First-principles data

## Hf₂CS (space group R3m), substitutional N impurity at the S site, 25% N
r²SCAN+D3(BJ)-ATM results
density of states N(E) averaged over approximately EF ± 0.4 eV: 0.206 states/eV per atom

## Ta-Ni compound TaNi₇ (space group P6̄m2)
r²SCAN+SOC results
density of states N(E) averaged over approximately EF ± 0.4 eV: 1.403 states/eV per atom

## Ta-V-Rh compound TaV₅Rh₂ (space group P4̄m2), substitutional Mo impurity at the Ta site, 1 in 4
DFT-HSE06 results
density of states N(E) averaged over approximately EF ± 0.4 eV: 0.587 states/eV per atom

## Ag-Zn-Al compound Ag₃Zn₂Al₆ (space group R3̄m), substitutional Sn impurity at the Al site (next to 9 Al and 3 Zn), 1 in 24
DFT-r2SCAN results
density of states N(E) averaged over approximately EF ± 0.4 eV: 0.312 states/eV per atom

## Mg-Pd-Sn compound MgPd₄Sn₂ (space group R3̄m), substitutional Pt impurity at the Pd site (5-fold site), 1 in 16
r²SCAN+rVV10 results
density of states N(E) averaged over approximately EF ± 0.4 eV: 0.439 states/eV per atom

## L10 IrNb, substitutional Sn impurity at the Ir site, 1 in 16
r²SCAN+SOC results
density of states N(E) averaged over approximately EF ± 0.4 eV: 0.717 states/eV per atom

## Sc2FeCo3 (space group R-3m), Hf substituting for Sc, 1 in 8
r²SCAN+rVV10 results
density of states N(E) averaged over approximately EF ± 0.4 eV: 0.690 states/eV per atom
spin polarisation near the Fermi level: -38.72 %
M_tot per cell: 19.74 μB
largest local spin magnetic moment μ_spin: 2.582 μB

## sodium aluminum silicide (NaAlSi) (space group P4/nmm)
DFT (LDA) results
density of states N(E) averaged over approximately EF ± 0.4 eV: 0.150 states/eV per atom

## tantalum disulphide (TaS₂), substitutional N impurity at the S site in a sheet, 7.14% N
DFT-PBEsol results
remark: doubtful: the average over energy may be far from the value at the Fermi level itself, and can even change the other way
density of states N(E) averaged over approximately EF ± 0.4 eV: 0.322 states/eV per atom

## URhSn (space group P-62m)
PBEsol+SOC results
density of states N(E) averaged over approximately EF ± 0.4 eV: 1.778 states/eV per atom
largest local spin magnetic moment μ_spin: 1.729 μB
largest orbital moment magnitude on any atom: 2.361 μB
experiment: ordered moment 2.1 μB (for U, by neutron scattering)

## lanthanum iridium gallium arsenide (La₂Ir₄GaAs₃) (space group P4̄m2), neutral As-site vacancy (5-fold site), 30-atom cell
BEEF-vdW results
density of states N(E) averaged over approximately EF ± 0.4 eV: 0.534 states/eV per atom

## Y2PtAl6Ge4 (space group R-3m), Zn substituting for Ge (7-fold site), 1 in 16
DFT-PBEsol results
remark: doubtful
density of states N(E) averaged over approximately EF ± 0.4 eV: 0.246 states/eV per atom